Simulation summary

Na6ZnSn2 (C2/m), -1.6% biaxial strain in the (010) plane by r2SCAN => a-axis length 9.841 Å, b 5.471 Å, unit-cell parameter c 9.136 Å, mass per unit volume 3.005 g/cm3, mean nearest-neighbour (NN) spacing 2.942 Å, distance from zinc to the closest atom in its first coordination shell 2.550 Å; vs measured: Na6ZnSn2 (C2/m): a = 10.077, b = 5.473, c = 9.316 Å (single crystal, 293 K, single-crystal X-ray diffraction, on the paper's own axes)